LaYInZn (F-43m, No. 216) by HSE06 => volume 27.2 Å³/atom
TlCdRhI6 (P312) by r2SCAN-L => formation energy -0.67 eV/atom
Ba3Al2WO9 (P-3m1, No. 164) by r2SCAN+D3(BJ) (remark: doubtful) => hole mass (harmonic mean over directions) 1.337 m_e
Ga4PAs2Sb (I-42m, No. 121) by PET-OMat-S (machine-learned potential) => elastic constant C44 50.06 GPa, Poisson's ratio (Hill average) 0.229, Vickers hardness (empirical estimate) 5.802 GPa, longitudinal speed of sound in a polycrystal 4.705 km/s, transverse speed of sound in a polycrystal 2.789 km/s, elastic Debye temperature 316.9 K
TiMo3 (Cmcm, No. 63) by r2SCAN => volume 15.6 Å³/atom
TaAl3 (tantalum trialuminide) (P6_3/mmc, No. 194) by vdW-DF3-opt2 => formation energy -0.13 eV/atom [observed: TaAl3 (I4/mmm): formation enthalpy -26.1 kcal/mol (298 K)]
ZrSi2 (zirconium disilicide) (Cmmm, No. 65) by PBEsol => volume 16.5 Å³/atom [observed: ZrSi2 (Cmcm): volume 16.71 Å³/atom (diffraction)]
NaClF (I4/mmm, No. 139) by BLYP => volume 18.7 Å³/atom
Co7Al (Fm-3m) by PBEsol => magnetic moment 1.20 μB/atom
LiBaTlSb2 (I-4m2), on the lattice of LiBaInSb2 by MGGAC => density of states within about 0.2 eV of the Fermi level 0.051 states/eV per atom
NaYO2 (sodium yttrium oxide) (P6_3/mmc, No. 194) by DSH => calculated smallest direct gap 7.351 eV
CaLaCu2As2 (P-3m1, No. 164) by PBEsol (remark: without LO-TO splitting) => highest zone-center phonon 239 cm-1
LuWN3 (Pm) by DD-PBE0 => calculated smallest direct gap 1.438 eV
α-cristobalite SiO2 (P41212), +1% biaxial strain in the (001) plane by r2SCAN => energy relative to the unstrained cell 0.067 meV/atom, mean in-plane stress, positive in tension 0.556 GPa
LaRhSi3 (Fmm2, No. 42) by PBEsol+DMFT => largest lasting moment of a d shell in the paramagnet 0.000 μB, largest instantaneous moment of a d shell 1.152 μB, mass enhancement of the quasiparticles 1.016
GaAlB3N5 (R3m, No. 160), at 20 GPa by PBEsol => lowest optical phonon at the zone centre (negative if imaginary) 111.0 cm⁻¹
Pd3Cd (R-3m) by HSE06 => volume 16.0 Å³/atom
MgSnO3 (magnesium metastannate) (P2_1/m, No. 11), uniaxially strained by -0.8% along [010] by BEEF-vdW => lowest optical phonon at the zone centre (negative if imaginary) 88.49 cm⁻¹
Ni2Si (dinickel silicide) (P-62m, No. 189) by MS2 (remark: doubtful: it includes the strain energy of another functional's geometry) => formation energy -0.46 eV/atom [observed: Ni2Si (anti-PbCl2 type, low-temperature form, Pnma): formation enthalpy -132 kJ/mol (298 K)]
Fe4Ir (I4/m, No. 87), uniaxially strained by +3% along [110] by SevenNet-0 (machine-learned potential) => volume 12.0 Å³/atom
Zr3Ti3Ge2Sb (P-62m, No. 189) by r2SCAN+SOC => density of states within about 0.2 eV of the Fermi level 0.423 states/eV per atom
Hf4ZnGaC2 (P-6m2, No. 187) by rVV10 => formation energy -0.64 eV/atom
hexagonal Sb2Te (P-3m1, No. 164) by rVV10 => lowest optical phonon at the zone centre (negative if imaginary) 25.68 cm⁻¹
Pb2MgSnTe4 (P4mm, No. 99) by r2SCAN => formation energy -0.54 eV/atom